DFT results

[HSE06 hybrid DFT] lead monotelluride (space group P63/mmc): calculated band gap = 0.39 eV; vs experiment: PbTe (phase not stated): band gap 0.31 eV (300 K, at L point)
[r²SCAN+rVV10] As6Re3Sn (space group Cmce): calculated band gap = 0.95 eV
[r2SCAN meta-GGA] N5Nb2V (space group Cmcm): calculated band gap = 0.46 eV
[HSE06 hybrid DFT] Pd2RbSe3 (space group R-3m): calculated band gap = 1.24 eV
[HSE06 hybrid DFT] Cs2Li2O4Ti (space group P-1): calculated band gap = 5.50 eV
[HSE06 hybrid DFT] CsCl-type strontium monosulfide: calculated band gap = 2.72 eV; vs experiment: SrS (rock salt, Fm-3m): band gap 4.3 eV (indirect)
[r2SCAN meta-GGA] InKSe2 (space group I-42d): calculated band gap = 1.87 eV; vs experiment: InKSe2 (C2/c): optical gap 2.71 eV (at an unstated temperature, from a Tauc plot of absorption, on a film)
[DFT (PBEsol)] Ba2BiSb2 (space group Immm): calculated band gap = 0.00 eV
[HSE06 hybrid DFT] Cd2F2O (space group P-4m2): calculated band gap = 1.82 eV
[HSE06 hybrid DFT] AlCuP4Si2 (space group Pmn21): calculated band gap = 1.26 eV
[HSE06 hybrid DFT] high-temperature hexagonal barium aluminum oxide: calculated band gap = 5.60 eV; vs experiment: BaAl2O4 (P63): band gap 5.8 eV (approximate)
[HSE06 hybrid DFT] K2ZnSiSe4 (space group I-42m): calculated band gap = 3.42 eV